crystal & space group & system & method & remark & result & measured \\
\hline
monoclinic Mg$_4$SrSO$_4$ & C2/m, No. 12 & - & PBEsol & doubtful & directionally averaged hole effective mass (harmonic mean) 0.651 m_0 & - \\
rhombohedral Al$_5$N$_3$P$_2$ & R3m, No. 160 & - & HISS & doubtful & computed E$_g$ 0.47 eV & - \\
Pb5S2Te3 & C2/m & - & LDA & - & E$_{form}$ -0.45 eV per atom & - \\
tetragonal Zn$_2$Hg$_2$CdSe$_5$ & I-4m2, No. 119 & keeping the MgHg$_2$Zn$_2$Se$_5$ lattice & GW (G₀W₀@r2SCAN) & - & computed E$_g$ 0.89 eV & - \\
BiInSb2Te6 & R3m & - & r2SCAN+D3(BJ) & - & volume 32.9 Å³ per atom & - \\
trigonal GaInO$_2$ & P3m1, No. 156 & - & HSE06+D3(BJ) & - & volume 14.4 Å³ per atom & - \\
rhombohedral Bi$_2$AuGa & R3m, No. 160 & - & PBEsol & - & frequency of the lowest Γ-point optical mode (negative values denote imaginary frequencies) 22.57 cm⁻¹ & - \\
monoclinic TaTi & P2$_1$/m, No. 11 & - & PBEsol & - & computed E$_g$ 0.00 eV & - \\
tetragonal Sr$_3$PbS$_4$ & P4/mmm, No. 123 & - & PBEsol & - & E$_{form}$ -1.79 eV per atom & - \\
trigonal InAg$_2$PdCo & P3m1, No. 156 & +1.6% (0001) biaxial strain & TASK & - & magnetic moment per atom 0.45 μB/atom & - \\
HfRhAu2 & P4/mmm & - & BEEF-vdW & - & E$_{form}$ -0.42 eV per atom & - \\
hexagonal Nb$_2$Si & P6$_3$/mmc, No. 194 & keeping the Hf$_2$Si lattice & r2SCAN & - & electronic DOS in a window of about ±0.2 eV centered on the Fermi energy 0.875 states/eV per atom; orientationally averaged unscreened plasma frequency 4.490 eV; in-plane Drude plasma frequency 4.523 eV; Drude plasma frequency for light polarized along c 4.424 eV; bulk resistivity × MFP, directional mean 10.47 10⁻¹⁶ Ω m²; product of resistivity and electron mean free path in the ab plane 9.416 10⁻¹⁶ Ω m² & - \\
epsilon-MoO$_3$ & - & -1.5% axial strain in the [001] direction & rVV10 & - & volume 12.8 Å³ per atom & unstrained MoO3 (Pnma): volume = 12.68 Å³/atom (diffraction) \\
tetragonal WHf$_2$N$_3$ & I4/mmm, No. 139 & - & PBEsol & - & frequency of the lowest Γ-point optical mode (negative values denote imaginary frequencies) 77.37 cm⁻¹ & - \\
monoclinic Sn$_2$SrCs$_2$Se$_2$S$_2$ & C2/m, No. 12 & - & PBEsol & - & E$_{form}$ -1.13 eV per atom & - \\
tetragonal TlLi$_2$PO$_4$ & I-42m, No. 121 & - & DSH & - & computed E$_g$ 5.77 eV & - \\
tetragonal Co$_3$Ni$_2$Cu & P4/mmm, No. 123 & - & OFR2 & doubtful: it includes the strain energy of another functional's geometry & E$_{form}$ 0.06 eV per atom & - \\
rhombohedral Cu$_2$CoCa & R3m, No. 160 & - & PBEsol & - & longitudinal wave velocity of the polycrystalline aggregate 4.664 km/s; shear sound speed (polycrystalline) 2.543 km/s; Debye temperature Θ$_D$ from the average sound velocity 327.4 K & - \\
orthorhombic Fe$_3$Ni & Pmmm, No. 47 & - & MACE-MPA-0 (machine-learned potential) & doubtful: it relaxed to a cell whose proportions differ from the given one's by over 8%; without LO-TO splitting & highest phonon wavenumber at q = 0 (without LO–TO splitting) 205 cm⁻¹ & - \\
Na2GeClBr3 & Immm & - & BEEF-vdW & without LO-TO splitting & highest phonon wavenumber at q = 0 (without LO–TO splitting) 184 cm⁻¹ & - \\
rhombohedral AlTlPAs & R3m, No. 160 & - & SCAN+rVV10 & - & volume 24.6 Å³ per atom & - \\
trigonal BaGe$_2$ & P-3m1, No. 164 & - & GAM & - & computed E$_g$ 0.00 eV & BaGe2 (orthorhombic, Pnma): band gap = 1.0 eV \\
monoclinic Zn$_2$CdBeSe$_4$ & Cm, No. 8 & - & r2SCAN & - & E$_{form}$ -0.80 eV per atom & - \\
CaMgSe2 & P4/mmm & -0.5% biaxial strain in the (100) plane & PET-OMAD-S+D3(BJ) (machine-learned potential) & - & total energy per atom referenced to zero strain 0.437 meV per atom; ⟨σ$_∥$⟩ (tension positive) -0.650 GPa & - \\